Simulation summary

InHI in Immm | evGW0@PBEsol | calculated bandgap 2.5 eV
TaWPt6 in P-6m2 | DFT-r2SCAN | ρ_ph(300 K) in the ab plane 19.79 μΩ·cm | phonon-limited resistivity along the c axis at room temperature 51.72 μΩ·cm | EPC constant λ 0.293 | mean free path of electrons at room temperature 9.767 nm
A-Gd2O3, sheared by +1.12% between the [1-100] and [0001] axes | DD-r2SCANH | largest on-site spin moment 6.936 μB
Be4CdS5 in I-4m2 | MN15-L (remark: doubtful) | harmonic mean of the directional hole effective masses 0.727 m_e
KRbAuBr3I in Pm | revTPSS (remark: doubtful: it includes the strain energy of another functional's geometry) | E_f -1.1 eV per atom
Be2Zn3CdSe2Te4 in C2 | vdW-DF2 | effective mass of electrons 0.09 m_e
double perovskite Ba2ScTaO6 in Fm-3m | DFT-r2SCAN | calculated bandgap 3.6 eV; vs measured: band gap 4.66 eV (powder, diffuse reflectance)
BaPtGe3 in I4mm | DFT-r2SCAN | ρ_calc 8.444 g/cc | average distance from each atom to its closest neighbor 2.714 Å | lattice parameter a 4.592 Å | unit cell dimension c 10.26 Å | mean first-shell distance at the Ge site 2.664 Å; vs measured: a = 4.564, c = 10.234 Å (293 K, diffraction)